Computed values

When tetragonal AuGaTe2 [I-42d] (cell parameters taken from AuInTe2) is calculated with HSEsol, the calculated energy gap is 0.0 eV. When tetragonal Zr2TiNi [P4mm] is calculated with DFT-HSE06, the calculated energy gap is 0.0 eV. We ran DFT-HSE06 on tetragonal TiCoAgCu [P4mm] (at 6 GPa) and found that its calculated energy gap is 0.0 eV. When Al4AsSb3 [P3m1] (-1.5% uniaxial strain along [0001]) is calculated with DFT-r2SCAN, the calculated energy gap is 0.7 eV. When cubic AcSCl [F-43m] (biaxially strained by +0.5% in the (111) plane) is calculated with DFT-HSE06, the calculated energy gap is 4.8 eV. We ran DFT (LDA) on monoclinic Ti10CdIn [C2/m] (-2% uniaxial strain parallel to [100]) and found that its calculated energy gap is 0.0 eV. Experiment gives CuGaO2 (phase not stated) an optical gap of 3.6 eV (direct absorption edge, at F and L points). We ran r2SCAN+D3(BJ)-ATM on 2H delafossite CuGaO2 and found that its calculated energy gap is 1.3 eV. We ran optB86b-vdW on tetragonal WRuPtNi [I-4m2] and found that its calculated energy gap is 0.0 eV. When monoclinic BaSrScSbO6 [Cm] is calculated with DFT-HSE06, the calculated energy gap is 5.5 eV. Measurements on Al7As4Sb3 (alloy, F-43m) find a band gap of 1.64 eV (film, photocurrent spectrum). We ran DFT-HSE06 on rhombohedral Al7As4Sb3 [R3m] and found that its calculated energy gap is 1.2 eV. We ran DFT-HSE06 on triclinic K2InBiIBr5 [P1] and found that its calculated energy gap is 2.4 eV. Experiment gives FePd3 (Pm-3m) at ambient pressure a band gap of 0 eV (a metal, no gap). We ran r2SCAN+SOC on L12 FePd3 (at 10 GPa) and found that its calculated energy gap is 0.0 eV. We ran SCAN+rVV10 on RbK4AuP2 [R-3m] and found that its calculated energy gap is 1.6 eV. Measurements on In0.5Al0.5N (alloy, wurtzite, P63mc) find an optical gap of 2.56 eV (film, sputtered on sapphire, degenerate n-type 10^20-10^21 cm-3, Burstein-Moss shifted). When rhombohedral ordered In0.5Al0.5N [R-3m] (at 3 GPa) is calculated with r2SCAN0, the calculated energy gap is 4.3 eV. Measurements on unstrained BaAg2SnS4 (I222) find a band gap of 1.77 eV (powder, UV-Vis-NIR diffuse reflectance). When BaAg2SnS4 [I222] (-3.6% uniaxial strain along [010], other dimensions held) is calculated with evGW@r2SCAN, the calculated energy gap is 1.7 eV. We ran DFT-HSE06 on tetragonal CaGaInS4 [P4/nbm] and found that its calculated energy gap is 3.1 eV.